the sodium lithium vanadium oxide Na₃LiV₄O₁₂ [C2] was studied in PBE+U, where its magnetic moment per atom equals 0.00 μB/atom.
ferrous selenate [Cmcm] was studied in PBE+U, where its magnetic moment per atom equals 0.00 μB/atom.
In experiments on Ni2MnIn (Fm-3m), the saturation moment per atom is 1.1 μB (powder, ground-state spontaneous magnetisation). Heusler Ni₂MnIn was studied in r2SCAN meta-GGA, where its magnetic moment per atom equals 1.22 μB/atom.
EuH2 [P42/mnm] was studied in r2SCAN meta-GGA, where its magnetic moment per atom equals 2.33 μB/atom.
Within DFT (PBEsol), the chromium vanadium oxide CrVO₃ [R3c] (+4.5% shear strain between [1-100] and [11-20]) is found to have a magnetic moment per atom of 0.20 μB/atom.
Co2Au3In3 [P3m1] was studied in DFT-LDA, where its magnetic moment per atom equals 0.32 μB/atom.
Experiment gives unstrained CoFe (CuZn type, Pm-3m) a saturation moment per atom of 2.35 μB (0 K, ordered state). B2 CoFe (+2.4% uniaxial strain along [001], other dimensions held) was studied in DFT-LDA, where its magnetic moment per atom equals 2.16 μB/atom.
An isolated sheet of tin tungsten chromium sulfide Sn₂WCrS₈ (+4.5% biaxial strain in its plane) was studied in optB86b-vdW, where its magnetic moment per atom equals 0.09 μB/atom.
Within DFT (PBEsol), CuZnSi2O6 [R3] is found to have a magnetic moment per atom of 0.10 μB/atom.
Within DFT (PBEsol), Fe₄Ni₃ intermetallic [Immm] (-2.4% biaxial strain in the (001) plane) is found to have a magnetic moment per atom of 1.68 μB/atom.
Within MS2, MoSbF [P6̄m2] is found to have a magnetic moment per atom of 0.08 μB/atom.
Experiment gives unstrained FePt (P4/mmm) a net moment of 1.7 μB/atom. Within r2SCAN meta-GGA, L10 iron platinum [P4/mmm] (+1% biaxial strain in the (001) plane, other dimensions held) is found to have a magnetic moment per atom of 1.80 μB/atom.